With DFT-r2SCAN, we obtain for monoclinic Ba5MgS6 (space group C2/m) a volume of 30.5 Å³/atom. Calculations on monoclinic MgYCuAsP (space group Cm) with DFT-HSE06 yield a hole mass (harmonic mean over directions) of 0.240 m_e and an energy of mixing from MgYCuP2 and MgYCuAs2 in the P3m1 structure of 4.308 meV/atom. With GLLB-SC, we obtain for trigonal GaAl5N6 (space group P3m1) (-3% uniaxial deformation along [0001], cell otherwise fixed) a calculated band gap of 5.55 eV. With DFT-HSE06, we obtain for Hf2Mn3Ir (space group R-3m) (-2% biaxial strain in the (11-20) plane) (remark: not the ground state) a density of states within about 0.2 eV of the Fermi level of 0.366 states/eV per atom, a spin polarisation near the Fermi level of 4.31 %, a largest spin moment on one atom of 3.712 μB, an energy relative to the unstrained cell of 12.84 meV/atom and a mean in-plane stress, positive in tension of -6.365 GPa. Calculations on ZrAs2O6F2 (space group P-3m1) (at 6 GPa) with r2SCAN+D3(BJ) yield a volume of 12.0 Å³/atom. Calculations on hexagonal V4LiCuC2 (space group P-6m2) (cell parameters taken from V4AuCuC2) with DFT-HSE06 yield a calculated band gap of 0.00 eV. With BEEF-vdW, we obtain for triclinic Cu2Pb3GeAs6 (space group P1) (remark: doubtful: it includes the strain energy of another functional's geometry) an energy of mixing from CuGe2As3 and CuPb2As3 in the Cc structure of 10.56 meV/atom. With r2SCAN+D3(BJ), we obtain for GaS (space group R-3m) (-1% uniaxial strain along [0001]) a volume of 21.3 Å³/atom. In the lab, unstrained GaS (P63/mmc) shows a volume of 21.57 Å³/atom (diffraction).